Computed values

LAK predicts that Co2Ni3Si10 in No. 139 (at 6 GPa) has a mean density of states in a window of roughly ±0.4 eV centred on EF of 0.146 states/eV per atom. PBEsol gives Sr2TiSnO6 in No. 123 (+1% strain along [100], no Poisson relaxation) an average nearest-neighbor distance ⟨dNN⟩ of 2.135 angstrom, a shortest bond length from Sr to its first coordination sphere of 2.811 angstrom and a longest Sr–neighbour distance in the first coordination sphere of 2.839 angstrom. RPBE predicts that TiSn3O6 in No. 123 (cell parameters taken from TiPb3O6) (remark: doubtful) has a CBM effective mass of 0.80 mₑ. PBEsol gives Hf3TiNb2N6 in No. 164 an E_form of -1.66 eV/atom. PBE gives Sr5Al9 in No. 166 (under biaxial strain of +1% in the (0001) plane) a perpendicular strain ε⊥ along the (0001) normal of -0.407 %. PBE predicts that PbFCl-type ZrOS (under biaxial strain of +0.75% in the (001) plane) (remark: without LO-TO splitting) has a maximum zone-center phonon frequency (no LO-TO splitting) of 539 1/cm. MS2 predicts that cubic perovskite BaCrO3 in No. 221 (remark: not the ground state) has an E_form of -2.53 eV/atom. r²SCAN gives HfGe3O8 in No. 139 a theoretical electronic band gap of 0.21 eV. PBE predicts that rock-salt CsBr (at 2 GPa) (remark: without LO-TO splitting) has a maximum zone-center phonon frequency (no LO-TO splitting) of 89 1/cm. Experiment gives CsBr (Pm-3m) at ambient pressure a highest zone-centre phonon of 76.39 cm⁻¹ (measured phonon dispersion). PBE0 gives zinc-blende GaN in F-43m a theoretical minimum direct band gap of 3.552 eV. In the lab, it shows a band gap of 3.3 eV (zincblende, 0 K). PBE predicts that Ge7Si in No. 35 (under biaxial strain of -1% in the (001) plane) has a strain energy of 2.083 meV per atom and a ⟨σ∥⟩ (tension positive) of -1.440 GPa. r²SCAN+D3(BJ) predicts that wurtzite InP in No. 186 has a V/N of 25.4 Å3/atom. In the lab, InP (F-43m) shows a volume of 25.41 Å³/atom (diffraction). PET-MAD-S 1.6 (machine-learned potential) predicts that a sheet of InSe has a lowest optical phonon frequency at Γ (imaginary shown as negative) of 33.60 1/cm. PW91 gives zinc-blende GaP (under biaxial strain of +2% in the (110) plane) a mh* (harmonic average over directions) of 0.173 mₑ, a strain energy of 8.712 meV per atom and a ⟨σ∥⟩ (tension positive) of 3.267 GPa. In experiments on unstrained GaP (zincblende, F-43m), the hole mass is 0.5 m_e (300 K). PBEsol gives In4AlPAs4 in No. 8 a V/N of 26.4 Å3/atom. PBE predicts that HfZr2Se6 in No. 164 has an E_form of -1.00 eV/atom. MACE-MPA-0 (machine-learned potential) gives Sc5NiSb3 in No. 193 an E_form of -0.79 eV/atom. PBE predicts that Zr2Ti2CoPt in No. 12 has a mean density of states in a window of roughly ±0.2 eV centred on EF of 0.926 states/eV per atom. PET-OMat-S (machine-learned potential) predicts that CSi5 in No. 156 has an elastic stiffness c44 of 57.99 GPa, a Poisson's ratio (Voigt–Reuss–Hill average) of 0.245, a Vickers hardness predicted by an empirical model of 9.164 GPa, an isotropic aggregate VP of 8.474 km s⁻¹, a shear sound speed (polycrystalline) of 4.923 km s⁻¹ and a Debye temperature derived from elastic moduli of 634.4 K. PBE predicts that cristobalite-type BPO4 in I-4 (-0.5% uniaxial strain along [110]) has an average Poisson strain of 0.046 %. PBEsol predicts that TiSiO4 in No. 65 (under biaxial strain of -1.5% in the (010) plane) has a lattice parameter along the a axis of 6.145 angstrom, a b-axis length of 6.313 angstrom, a c of 2.744 angstrom, a crystallographic density Dx of 4.366 g/cc, an average nearest-neighbor distance ⟨dNN⟩ of 1.801 angstrom and a shortest bond length from Ti to its first coordination sphere of 1.889 angstrom. LDA gives Cd7S6Se in No. 160 a mh* (harmonic average over directions) of 0.287 mₑ. PBEsol+D3 gives 2H-SnS2 in P-3m1 a mh* (harmonic average over directions) of 0.615 mₑ. rSCAN gives WSnSe4 in No. 156 (remark: doubtful: it includes the strain energy of another functional's geometry) an E_form of -0.27 eV/atom.